According to vdW-DF-cx, SnSe2 (tin selenide) [R-3m] has a volume of 26.3 Å³ per atom. Measurements on SnSe2 (P-3m1) find a volume of 25.74 Å³/atom (diffraction).
According to PBEsol, TiPd2Al [P63/mmc] has a volume of 15.5 Å³ per atom.
According to PBEsol, SrPdFeP2 (strontium palladium iron phosphide) [F222] has a volume of 17.7 Å³ per atom.
According to PBEsol, Sb3Ga2N5 [I-4m2] has a volume of 15.0 Å³ per atom.
At the r2SCAN level, Lu4Sb2BiAs [R-3m] (ordering with R-3m symmetry, 20% of pairs unlike) shows a volume of 27.0 Å³ per atom.
According to PBEsol, SnC [R-3m] has a volume of 16.4 Å³ per atom.
At the PBEsol level, the Ni-In compound Ni3In [P63/mmc] (under 16 GPa pressure) shows a volume of 11.6 Å³ per atom.
According to r2SCAN, the Ta-Ru-Co compound Ta2Ru5Co [P4/mmm] has a volume of 14.1 Å³ per atom.
At the r2SCAN level, HfTiAu8Zn6 [Cmmm] (+2.4% uniaxial strain along [100]) shows a volume of 16.3 Å³ per atom.
At the rev-vdW-DF2 level, RuO4 [C2/c] (-2% biaxial strain in the (001) plane) shows a volume of 14.8 Å³ per atom.
At the r2SCAN level, USAs [P4/nmm] shows a volume of 21.4 Å³ per atom. Experiment gives USAs (P4/nmm) a volume of 20.18 Å³/atom (diffraction).
At the PBEsol level, the Cr-Al compound Cr7Al [I4/mmm] shows a volume of 11.5 Å³ per atom.